monoclinic HfSnO4 in C2/m, #12, (100) surface, 10.5 Å film by r²SCAN+rVV10 -> ionization potential (IP) 6.26 eV
monoclinic Cd2ZnS3 in C2, #5 by PET-OMat-S+D3(BJ) (machine-learned potential) -> atomic volume 23.1 Å³/atom
rhombohedral Si5CGe4 in R3m, #160, substitutional Al on the Si site (site 2 of 5), 1 in 15 by PBE (remark: doubtful: it includes the strain energy of another functional's geometry) -> substitutional energy 0.39 eV
monoclinic ordered W0.75Mo0.25S1.5Se0.5 in Cm, #8, atomically thin sheet, 1 layer by PBE+D3(BJ) (remark: doubtful) -> conduction band minimum below the vacuum level 3.62 eV
hexagonal BaMg4Y in P-6m2, #187 by WC -> N(E) within ~0.4 eV of EF 0.922 states/eV per atom
A-type Eu2O3 in P-3m1, (0001) surface, 11.9 Å film by PBE -> E_vac − EF 5.29 eV [lab value: Eu2O3 (phase not stated): work function 2.48 eV (apparent, from Richardson plot, thermionic emission)]
orthorhombic W2Co2CSe in Pmn21, #31, (100) surface, 5.7 Å film by PBEsol -> N(E) within ~0.2 eV of EF 0.947 states/eV per atom
wurtzite InP in P63mc by PBE -> length of lattice vector a 4.206 Å, lattice parameter c 6.901 Å [lab value: InP (P63mc): a = 4.142, c = 6.801 Å (nanostructure, X-ray diffraction)]
monoclinic ordered Hf0.25Zr0.25Ti0.5Si in Pm, #6, substitutional In on the Si site (site 3 of 4), 25% In by r2SCAN -> N(E) within ~0.4 eV of EF 0.468 states/eV per atom
monoclinic GaScO3 in C2/m, #12 by PBE -> density 4.433 g/cm3, mean nearest-neighbour distance 1.909 Å, length of lattice vector a 12.97 Å, unit-cell edge length b 3.198 Å, lattice parameter c 6.013 Å, β angle of the conventional unit cell 102.4 °
trigonal ordered Sn0.25Si0.25Ge0.5 in P3m1, #156 by PBEsol -> atomic volume 24.8 Å³/atom
MoPt2-type VPt2, (001) surface, 16.9 Å film by PBE -> E_vac − EF 5.23 eV
monoclinic ordered Hf0.5Ti0.5Si in P21/m, #11, (010) surface, 5.6 Å film by PBE -> mean nearest-neighbour distance 2.503 Å, geometric slab thickness excluding atomic radii 3.975 Å, smallest interatomic separation 2.399 Å
triclinic ZrVTeS7 in P1, #1 by PBEsol -> atomic volume 19.2 Å³/atom
zinc-blende aluminium arsenide, (110) surface, 10.1 Å film by PBEsol -> ionization potential (IP) 5.40 eV [lab value: AlAs (F-43m): ionisation energy 6 eV]
trigonal TiPbS2Se2 in P3m1, #156, substitutional Sb on the Pb site, 1 in 4 by MACE-MPA-0 (machine-learned potential) (remark: doubtful: it includes the strain energy of another functional's geometry) -> substitutional energy -0.56 eV
wurtzite zinc monoxide in P63mc, #186 by PBEsol -> atomic volume 11.9 Å³/atom [lab value: volume 11.80 Å³/atom (diffraction)]
hexagonal MoN (molybdenum mononitride) in P63/mmc, #194, substitutional W on the Mo site (site 1 of 2), under -0.8% of biaxial strain in the (0001) plane, 1 in 16 by PBEsol -> length of lattice vector a 2.809 Å, lattice parameter c 11.36 Å, mean dopant-site bond length (CN = 6) 2.112 Å, per-atom volume change ΔV/V0 0.102 %
trigonal BaMg2Sb2 in P-3m1, #164, (10-11) surface, 14.9 Å film by PBE -> conduction band minimum below the vacuum level 3.80 eV
orthorhombic Na2LiN3O6 in Imm2, #44, (010) surface, 10.3 Å film by revPBE -> ionization potential (IP) 4.93 eV
monoclinic W2MoS3Se3 in Cm, #8, atomically thin sheet, 1 layer by PBE+D3(BJ) (remark: doubtful) -> ionization potential (IP) 5.54 eV
CsRbSnF6 in P3m1 by PBEsol -> bulk elastic modulus 23 GPa
TiMoRe2 in Fm-3m, (110) surface, 11.0 Å film by PBEsol -> E_vac − EF 4.76 eV
Ga4TeSeS2 in P3m1, neutral S vacancy (site 1 of 2), 32-atom cell, from the pure elements by r2SCAN (remark: doubtful: it includes the strain energy of another functional's geometry) -> formation energy 3.52 eV